Simulation summary

K4CdCl6 in R-3c, rhombohedral, (0001) biaxial strain, ε = +1.5%
functional: PBEsol
volume: 28.6 Å³ per atom
experiment: unstrained K4CdCl6 (R-3c): volume 28.41 Å³/atom (diffraction)

IrPtNi2Al4 in I4mm, -1.5% uniaxial strain along [110]
functional: HSE06
calculated band gap: 0.00 eV

Zr4Pt2NiPd in P1
functional: LDA
density of states within about 0.4 eV of the Fermi level: 0.819 states/eV per atom

Hf3ZrO8 in Cmmm
functional: PBEsol
calculated band gap: 3.41 eV

Cd7BeS6Se2 in P3m1, trigonal, +2% biaxial (11-20) strain at constant perpendicular cell length
functional: PBEsol
hole mass (harmonic mean over directions): 0.376 m_e
mean in-plane stress, positive in tension: 2.608 GPa

FeCo2Rh in Pnma, orthorhombic
functional: PET-OMat-S (machine-learned potential)
shear modulus (Hill average): 76.97 GPa
Young's modulus (Hill average): 82.78 GPa
energy relative to the I-4m2 structure: 9.97 meV/atom
Poisson's ratio (Hill average): -0.462
longitudinal speed of sound in a polycrystal: 3.449 km/s
transverse speed of sound in a polycrystal: 2.798 km/s

Cs2AgBiBr6 in Fm-3m, +3% biaxial strain in the (111) plane
functional: TPSS
energy relative to the unstrained cell: 5.225 meV/atom
mean in-plane stress, positive in tension: 0.743 GPa

Ta3Co2Cu in P4/mmm
functional: MACE-MPA-0 (machine-learned potential)
bulk modulus: 181 GPa

Co3Pt5 in P4/mmm
functional: HSE06
density of states within about 0.2 eV of the Fermi level: 0.356 states/eV per atom
spin polarisation near the Fermi level: -27.45 %
largest spin moment on one atom: 2.403 μB

Ta5Ru in Cmmm
functional: HSE06
density of states within about 0.2 eV of the Fermi level: 0.620 states/eV per atom

PdNi5 in C2/m, monoclinic
functional: EAM (force field)
bulk modulus: 166 GPa

CsRbCd2SbAs in Amm2, orthorhombic
functional: PET-OMAD-S (machine-learned potential)
transverse speed of sound in a polycrystal: 1.456 km/s
elastic Debye temperature: 151.5 K

Ti6CoAu in I4/mmm, tetragonal
functional: SevenNet-l3i5 (machine-learned potential)
remark: doubtful: it relaxed to a cell whose proportions differ from the given one's by over 8%
volume: 16.1 Å³ per atom

VTi2Si3C6 in P3m1, trigonal
functional: PBEsol
energy of formation: -0.02 eV per atom

Ba4CaO5 in I4/m, tetragonal
functional: PBEsol
remark: doubtful
mean electron mass: 0.54 electron masses

SrAuAl2Ge in I4mm, tetragonal
functional: r2SCAN
lattice constant a: 4.298 Å
lattice constant c: 11.29 Å
density: 6.544 g/cm³
mean distance to the nearest neighbour: 2.708 Å
shortest distance from Al to its first shell of neighbours: 2.543 Å
longest distance from Al to its first shell of neighbours: 3.039 Å